We ran LDA on In4NPAs2 in Cm and found that its average volume per atom is 23.6 Å³ per atom. When LaPt5 in P6/mmm (uniaxially strained by -1.6% along [1-100]) is calculated with optB88-vdW, the average volume per atom is 19.1 Å³ per atom. In experiments on unstrained LaPt5 (P6/mmm), the volume is 18.42 Å³/atom (diffraction).